DFT results

Formula	Symmetry	System	Functional	Remark	Maximum spin magnetic moment on a single atom [μB]	experimental value
rhombohedral BiFeO3	R3c	-	r2SCAN meta-GGA	-	3.968	ordered moment = 3.8 μB (for Fe, approximate)
Mg3MnTe4	P-4m2, No. 115	-	DFT (PBE)	-	4.166	-
tolbachite (copper dichloride)	-	nanosheet, 2 layers	DFT-LDA	-	0.000	-
rhombohedral perovskite potassium metaniobate	-	iridium at the niobium position (Ir_Nb), 1 in 9	DFT (PBEsol)	doubtful	0.713	-
H2InCrO4	Pm, No. 6	-	LAK	-	2.899	-
NaGdO2	I4_1/amd, No. 141	-	DFT (PBE)	-	6.768	-
calcite-type chromium orthoborate	-	-	r2SCAN meta-GGA	-	2.903	-
AgIr	P4/mmm, No. 123	-	LAK	doubtful	1.379	-
CdHgSTe	R3m, No. 160	antimony at the tellurium position (Sb_Te), 1 in 7	HSE06 hybrid DFT	-	0.336	-
CoFe2(010) surface	Cmmm, No. 65	17.6 Å film	DFT-LDA	-	2.678	-
Cs2ZrBr3I3	R3m, No. 160	neutral cesium vacancy defect (Vac_Cs) (site 2 of 2), 36-atom cell	PBE0	-	0.061	-
zirconium(IV) oxide (ZrO2)	Pnma, No. 62	niobium at the zirconium position (Nb_Zr), 1 in 8	DFT (PBE)	doubtful	0.614	-
LiNbO3-type lithium metatantalate	-	neutral tantalum-on-lithium antisite (Ta_Li), 40-atom cell	DFT (PBEsol)	doubtful	0.386	-
CsRbNi2Cl6	P-6m2, No. 187	-	HSE06 hybrid DFT	-	1.685	-
CoSnO3	R-3	-	r2SCAN+rVV10	-	2.568	-
potassium chromium disulfide (KCrS2)	R-3m, No. 166	-	PW91	-	2.777	ordered moment = 3.04 μB (powder, for Cr, neutron diffraction)